How well do first-principles methods describe vacancy-ordered double perovskite Cs2GeCl6?

Lattice constant a
- calculated, HSE06: 10.49 Å
- calculated, PBE: 10.58 Å
- lab: 10.21 Å (I1_1)
- lab: 10.2 Å (cubic)
- lab: 10.23 Å (K2PtCl6 type)

Volume
- calculated, TPSS: 33.19 Å³/atom
- calculated, PW91: 32.61 Å³/atom
- calculated, MACE-MPA-0+D3(BJ) (machine-learned potential): 30.38 Å³/atom
- calculated, MACE-MPA-0 (machine-learned potential): 33.47 Å³/atom
- calculated, SevenNet-l3i5 (machine-learned potential): 32.94 Å³/atom
- calculated, PBE: 32.98 Å³/atom
- calculated, LDA: 26.7 Å³/atom
- calculated, PBEsol: 29.54 Å³/atom
- calculated, HSE06: 32.04 Å³/atom
- calculated, r2SCAN: 30.55 Å³/atom
- lab: 29.56 Å³/atom (diffraction)

Formation energy
- calculated, HSE06: -1.522 eV/atom
- calculated, MACE-MPA-0 (machine-learned potential): -1.548 eV/atom
- calculated, LDA: -1.664 eV/atom
- calculated, PBE: -1.457 eV/atom
- calculated, r2SCAN: -1.651 eV/atom
- calculated, PBEsol: -1.494 eV/atom
- lab: -1451 kJ/mol, or -1.671 eV/atom (formation enthalpy, single crystal, 298 K)